Benchmark for KLuW2O8 (C2/c)

Debye temperature
- calculated, SCAN: 328 K
- calculated, rev-vdW-DF2: 309 K
- calculated, PBE+D3: 284 K
- calculated, optB88-vdW: 312 K
- calculated, vdW-DF2: 253 K
- calculated, BEEF-vdW: 215 K
- calculated, r2SCAN: 313 K
- calculated, optB86b-vdW: 322 K
- calculated, HSE06+D3: 339 K
- calculated, r2SCAN0: 325 K
- calculated, vdW-DF-cx: 323 K
- calculated, LAK: 312 K
- calculated, r2SCAN+D3: 335 K
- calculated, LDA: 326 K
- measured: 303 K (calorimetric, T^3 term of the low-temperature heat capacity)

Volume
- calculated, SCAN: 12.73 Å³/atom
- calculated, vdW-DF3-opt2: 12.87 Å³/atom
- calculated, optB86b-vdW: 12.9 Å³/atom
- calculated, RPBE: 13.99 Å³/atom
- calculated, AM05: 12.96 Å³/atom
- calculated, r2SCAN: 12.85 Å³/atom
- calculated, vdW-DF-cx: 12.79 Å³/atom
- calculated, HSE06: 12.98 Å³/atom
- calculated, LAK: 13.12 Å³/atom
- calculated, PBE0: 12.97 Å³/atom
- calculated, PBEsol: 12.76 Å³/atom
- calculated, HSE06+D3: 12.58 Å³/atom
- calculated, LDA: 12.28 Å³/atom
- calculated, PBE: 13.37 Å³/atom
- measured: 12.78 Å³/atom (293 K, diffraction)
- measured: 12.85 Å³/atom (293 K, diffraction)